First-principles data

tetragonal strontium stannate (space group I4/mcm), -3.6% uniaxial strain along [110] | MACE-MPA-0 (machine-learned potential) | mean atomic volume 13.5 Å³/atom [experimental value: unstrained SrSnO3 (Pnma): volume 13.07 Å³/atom (diffraction)]
SbAl4N2As3 (space group I-4m2) | SCAN (remark: doubtful) | DOS within ~0.2 eV of EF 0.297 states/eV per atom
TiMnAgS4 (space group Imma), +1.5% biaxial strain in the (001) plane | MACE-MPA-0 (machine-learned potential) | mean atomic volume 19.9 Å³/atom
Mo2ZnMgN4 (space group P-3m1), -2.4% uniaxial strain along [0001] | r2SCAN | me* 0.53 m0
V3Cr3Ge2 (space group Pmm2), +3% shear strain between [010] and [001] | r2SCAN | DOS within ~0.2 eV of EF 0.460 states/eV per atom | strain energy per atom 4.028 meV/atom | shear component of the stress tensor 3.492 GPa
RuCo4Ni (space group P3m1) | LDA | total magnetic moment per atom 0.97 μ_B/atom
Ga2Ba3O6 (space group I4/mmm), at 5 GPa | SCAN | calculated band gap Eg 1.43 eV
Lu2CS (space group R-3m), on the lattice of Y2CS | HSE06 | calculated band gap Eg 0.67 eV
Cu3Ni3Ti2 (space group R32) | EAM (force field) | lowest optical-branch frequency at the BZ center (negative for an imaginary mode) 56.54 cm⁻¹
InAu5S4 (space group P-1), on the lattice of Au5BiS4 | OFR2 (remark: doubtful: so small a gap may close between the k-points) | calculated band gap Eg 0.04 eV
Nb5Si3 (space group I4/mcm), at 4 GPa | r2SCAN | DOS within ~0.4 eV of EF 0.387 states/eV per atom
PtCo4Ru2GeSi4 (space group I4mm) | MS1 | total magnetic moment per atom 0.28 μ_B/atom
Ga3BN2P2 (space group P3m1), on the lattice of Al3BN2P2 | LDA | DOS within ~0.2 eV of EF 0.051 states/eV per atom
HfAlIr2 (space group Fm-3m) | r2SCAN | calculated band gap Eg 0.00 eV
HgAuHf4C2 (space group P-6m2) | TPSS | calculated band gap Eg 0.00 eV
Al6Mn (space group Cmcm), -2.4% uniaxial strain along [010] | PBEsol | DOS within ~0.4 eV of EF 0.322 states/eV per atom | strain energy per atom 4.946 meV/atom | axial stress under uniaxial loading (tensile positive) -4.468 GPa
ordered YAs0.5Sb0.5 (space group P4/mmm) | MS-B86bl | DOS within ~0.2 eV of EF 0.100 states/eV per atom
AlFe2Hf (space group Fm-3m) | PBEsol+DMFT | calculated band gap Eg 0.00 eV
CaCu2GeTe4 (space group Aem2) | PBEsol | DOS within ~0.4 eV of EF 0.316 states/eV per atom | total-energy difference E − E(ordered I-42m) 5.489 meV/atom
Au2La3 (space group I4/mmm) | r2SCAN | ΔEf -0.67 eV per atom
GaAu3Ba (space group I4mm) | vdW-DF3-opt2 | calculated band gap Eg 0.00 eV
ZnCu3Ca2 (space group R-3m) | HSE06 (remark: doubtful: it includes the strain energy of another functional's geometry) | ΔEf -0.09 eV per atom
SnAg2MgS4 (space group P-42m) | SOGGA | me* 0.12 m0
AlZn5Sc6 (space group Cmmm) | N12 | ΔEf -0.34 eV per atom